Computed values

Crystal; Space group; Case; Functional; Remark; Result; observed
ordered Hf0.6Zr0.4N; R-3m, #166; -; DFT-LDA; -; V/N 11.4 Å³ per atom; -
ZnSnO3; R32; at 2.5 GPa; DFT (PBEsol); doubtful; "average high-frequency dielectric constant 4.807; orientationally averaged refractive index in the long-wavelength limit 2.192"; -
rock-salt GeS; Fm-3m; at 2 GPa; DFT (PBEsol); -; V/N 18.4 Å³ per atom; GeS (Pnma) at ambient pressure: volume 20.54 Å³/atom (diffraction)
3C-SiC; F-43m; -1.5% uniaxial strain along [110]; GFN1-xTB (tight binding); -; "ΔE vs. the undeformed cell 2.831 meV per atom; axial stress under uniaxial loading (tensile positive) -5.402 GPa"; -
MnNbTaV3; R3m, #160; -; DFT-LDA; -; DOS near EF (about ±0.2 eV) 0.513 states/eV per atom; -
CoFe2Ni; P4/mmm, #123; +1% biaxial (001) strain at constant perpendicular cell length; MACE-MPA-0 (machine-learned potential); -; "ΔE vs. the undeformed cell 2.828 meV per atom; mean in-plane stress σ∥ (positive = tensile) 3.797 GPa"; -
dolomite-type B2CaO6Sn; -; under 3 GPa pressure; DFT (PBEsol); -; V/N 10.8 Å³ per atom; B2CaO6Sn (R-3) at ambient pressure: volume 10.96 Å³/atom (diffraction)
antifluorite Na2S; -; (001) biaxial strain, ε = +1%; PBE0@PBE; -; theoretical bandgap energy 4.01 eV; -
gahnite (Al2O4Zn); -; -; DFT (PBEsol); without LO-TO splitting; top zone-centre optical mode 755 cm-1; highest zone-centre phonon 758 cm⁻¹ (single crystal, Raman)
BaSrO20; P422; +2% uniaxial strain along [110]; DFT-LDA; -; DOS near EF (about ±0.4 eV) 0.593 states/eV per atom; -
trigonal Te; P3121; -; PBE+D3(BJ); -; "elastic stiffness constant C44 47.22 GPa; Poisson's ratio νH in the Hill approximation 0.230; longitudinal wave speed cL in a polycrystal 3.202 km/s; polycrystalline transverse sound velocity 1.896 km/s; Debye temperature from elastic constants 196.7 K"; C44 31.8 GPa (single crystal), Poisson's ratio 0.33 (hexagonal), longitudinal speed of sound 2610 m/s (hexagonal, 293 K), transverse speed of sound 1.41 km/s (polycrystal, 98% dense, ultrasonic pulse-echo), Debye temperature 153 K (low temperature limit)
BaSrHf2O6; P4/mmm; +1% uniaxial strain along [010]; DFT (PBE); -; "cell length a 4.183 Å; cell length c 8.326 Å; calculated density 7.726 g/cm³; average nearest-neighbor distance ⟨dNN⟩ 2.248 Å; minimum first-shell distance around Hf 2.052 Å; longest Hf bond length in the first coordination shell 2.111 Å"; -
CdSeTeZn; R3m, #160; -; PW91; -; theoretical bandgap energy 0.00 eV; -
KS2Y; R-3m, #166; (0001) biaxial strain, ε = -3%; DFT (PBE); -; "lowest ω_opt(Γ) (< 0 if imaginary) 103.0 cm-1; average high-frequency dielectric constant 4.894; orientationally averaged refractive index in the long-wavelength limit 2.212; extraordinary minus ordinary refractive index -0.272"; -
YInGa4N6; Cm; -; DFT (PBE); -; "cell length a 5.863 Å; lattice constant b 10.19 Å; cell length c 5.355 Å; calculated density 5.885 g/cm³; average nearest-neighbor distance ⟨dNN⟩ 2.012 Å; lattice angle β of the conventional cell 90.07 deg"; -
CaO2SeV; Amm2, #38; -; DFT (PBE); -; enthalpy of formation -1.95 eV/atom; -
MnZn5O6; Cm; -; MACE-MPA-0 (machine-learned potential); not the ground state; V/N 12.7 Å³ per atom; -
zinc-blende GaN; F-43m; -1.5% uniaxial strain along [111]; DFT (PBEsol); -; theoretical lowest direct bandgap 1.481 eV; unstrained GaN (F-43m): band gap 3.28 eV
ordered Cd0.5Zn0.5S; F-43m, #216; -; DFT-LDA; -; theoretical bandgap energy 1.50 eV; -
Co2Ir2Ru; I4/mmm, #139; -; r2SCAN+rVV10; doubtful: it includes the strain energy of another functional's geometry; enthalpy of formation 0.03 eV/atom; -
L10 GaTi; -; (001) biaxial strain, ε = -1.2%; DFT (PBE); -; V/N 15.6 Å³ per atom; -
CGe3; P3m1, #156; under 12 GPa pressure; GFN1-xTB (tight binding); -; DOS near EF (about ±0.2 eV) 0.081 states/eV per atom; -
LaLuO3; R-3c, #167; under 8 GPa pressure; DFT (PBEsol); -; V/N 13.8 Å³ per atom; -
TiW; Cmmm, #65; -; PW91; -; "DOS near EF (about ±0.2 eV) 1.417 states/eV per atom; mean Fermi speed 3.999 10⁵ m/s"; -
LiInO2; I41/amd; -; DFT (PBEsol); -; "cell length a 4.339 Å; cell length c 9.269 Å; calculated density 5.852 g/cm³; average nearest-neighbor distance ⟨dNN⟩ 2.174 Å; minimum first-shell distance around In 2.174 Å; longest In bond length in the first coordination shell 2.179 Å"; a = 4.316, c = 9.347 Å (tetragonal, α-LiFeO2 type, X-ray diffraction)
PtCu5Al2; R-3m; -; rev-vdW-DF2; -; DOS near EF (about ±0.2 eV) 0.271 states/eV per atom; -
Se3SnSr; P6_3mc, #186; -; PBEsol+D3(BJ); doubtful: it includes the strain energy of another functional's geometry; enthalpy of formation -0.80 eV/atom; -
K2NbO6Ta; P4mm, #99; (001) biaxial strain, ε = -0.8%; PET-MAD-S 1.6+D3(BJ) (machine-learned potential); -; "ΔE vs. the undeformed cell 1.806 meV per atom; mean in-plane stress σ∥ (positive = tensile) -2.840 GPa"; -
N4SiZr2; Pm, #6; -; DFT-LDA; -; theoretical lowest direct bandgap 2.053 eV; -
VCrF6; -; sheet; DFT (PBEsol); -; magnetic moment per atom 0.62 μ_B/atom; -
Gd3O7Re; Cmcm, #63; -; PBE+U; -; highest spin magnetic moment among all atomic sites 6.850 μB; -
Se11Te; C2, #5; (001) biaxial strain, ε = +1.2%; PBE+D3(BJ); -; V/N 25.4 Å³ per atom; -